PBEsol gives Al5Ag3 (P4/mmm) (biaxial ε_∥ = +3%, (001) plane) a volume of 17.0 Å³ per atom. PET-OMat-S (machine-learned potential) gives ordered Si0.5Ge2.5N4 (Pm) (+0.75% strain applied along the [001] axis) an energy relative to the unstrained cell of 0.475 meV/atom and a uniaxial stress, positive in tension of 1.668 GPa. HSE06+D3(BJ) predicts that Al4PAsSb2 (Pm) has a calculated band gap of 1.37 eV. Measurements on MnO2 (P42/mnm) find an ordered moment of 2.34 μB (for Mn). SCAN gives beta-manganese dioxide a largest spin moment on one atom of 2.600 μB.